DFT results

DFT (r2SCAN) gives TiSiC2 (space group P63mc, #186) a mean atomic volume of 11.7 Å3/atom.

DFT (PBE) predicts that ordered Al0.75Ga0.25Sb0.5As0.5 (space group Fmm2, #42) ((001)-plane biaxial strain: +0.8%) has a calculated energy band gap of 0.48 eV.

MACE-MPA-0 (machine-learned potential) predicts that ordered Ta1.5Nb1.5CP2 (space group P-3m1, #164) has a compression modulus of 171 GPa.

DFT (PBE) gives Sc3InN4 (space group C2/m) (C2/m order with 42% unlike pairs) a mean atomic volume of 11.9 Å3/atom.

PBE+rVV10L predicts that Fe2IrNi5 (space group I4/mmm) (at 8 GPa) has a DOS within ~0.2 eV of EF of 0.893 states/eV per atom, a degree of spin polarisation around EF of -34.06 % and a maximum atom-resolved spin moment of 2.831 μB.

DFT (PBE) predicts that ordered Hf0.5Zr0.5 (space group P-6m2, #187) (remark: doubtful) has an avg. Fermi velocity vF of 3.109 10⁵ m/s.

DFT (PBEsol) predicts that KLuSn2O6 (space group P4/mmm, #123) has an elastic stiffness coefficient c33 of 330.9 GPa and an elastic stiffness coefficient c44 of 72.94 GPa.

As measured, SrCN2 (R-3m) has a volume of 17.12 Å³/atom (293 K, diffraction). DFT (PBEsol) predicts that β-SrCN2 (space group R-3m) has a mean atomic volume of 16.9 Å3/atom.

DFT (PBEsol) predicts that LuRe6Sn6 (space group P6/mmm) (-1.2% biaxial strain in the (0001) plane) (remark: doubtful) has a strain energy per atom of 6.488 meV/atom.

DFT (LDA) predicts that beta-MoTe2 (ε_biax = -2.4% in the (001) plane, all other strains zero) has a DOS within ~0.4 eV of EF of 0.367 states/eV per atom, a strain energy per atom of 17.45 meV/atom and an avg. in-plane stress (+ = tension) of -4.971 GPa.

AM05 predicts that Pb3SnTi2O9 (space group P4/mmm) has a calculated lowest direct band-gap energy E_dir of 1.709 eV.

GFN1-xTB (tight binding) predicts that a 2D slab of NbS2 (biaxial in-plane strain ε = +1%) has a lowest optical phonon frequency at Γ (imaginary shown as negative) of 181.1 cm-1.

DFT (r2SCAN) predicts that Al3B5N8 (space group Cm, #8) ([100] axis strained uniaxially by +2%) has a mean atomic volume of 7.6 Å3/atom.

DFT (r2SCAN) predicts that ordered In0.5Ga0.5Te (space group C2/m, #12) has a DOS within ~0.2 eV of EF of 0.429 states/eV per atom.

rigid-ion Morse (force field) predicts that BaSrTi2O6 (space group Fm-3m) (+1.5% biaxial strain in the (111) plane, other dimensions held) has a strain energy per atom of 6.972 meV/atom and an avg. in-plane stress (+ = tension) of 5.764 GPa.

In the lab, Cu3SbS4 (I-42m) shows a volume of 19.49 Å³/atom (diffraction). DFT (r2SCAN) gives famatinite Cu3SbS4 a mean atomic volume of 19.4 Å3/atom.

DFT (PBEsol) gives CoNiAl2 (space group P2/m, #10) ((010)-plane biaxial strain: -1.5%) a unit cell dimension a of 4.104 Å, a b lattice parameter of 2.732 Å, a unit-cell edge length c of 4.589 Å, a density of 5.970 g cm⁻³, a mean nearest-neighbour distance of 2.442 Å and a shortest Al–X distance (X in the first shell) of 2.442 Å.

DFT (LDA) gives Ga6AlSb7 (space group Imm2, #44) (at 1.5 GPa) a mean atomic volume of 27.2 Å3/atom.

DFT (PBEsol) predicts that MgZn4O5 (space group R3m) has a direction-averaged hole mass mh (harmonic mean) of 0.551 m₀, a G_Hill of 40.94 GPa, an E_VRH of 111.9 GPa, an elastic stiffness coefficient c11 of 214.7 GPa and an elastic stiffness coefficient c12 of 111.7 GPa.

Experimentally, GeBi4Te7 (P-3m1) at ambient pressure has a band gap of 0.21 eV (electrical resistivity). HSE06@PBE gives GeBi4Te7 (space group P-3m1, #164) (at 4 GPa) (remark: doubtful: the step to a band edge, which was taken from another method's bands, may not hold here) a calculated energy band gap of 0.45 eV.

PBE+D3 predicts that AgZnAs (space group F-43m, #216) has a calculated energy band gap of 0.00 eV.

DFT (PBE) predicts that Li4AuInGe2 (space group R-3m, #166) (at the lattice parameters of Li4AuInSn2) has a mean nearest-neighbour distance of 2.788 Å and a mean Ge-site bond distance (CN = 14) of 3.072 Å.

DFT (PBE) gives GaBC (space group P-6m2) a mean atomic volume of 11.0 Å3/atom.

HSE06@PBE predicts that K2AgTlF6 (space group Fm-3m) has a calculated lowest direct band-gap energy E_dir of 1.939 eV.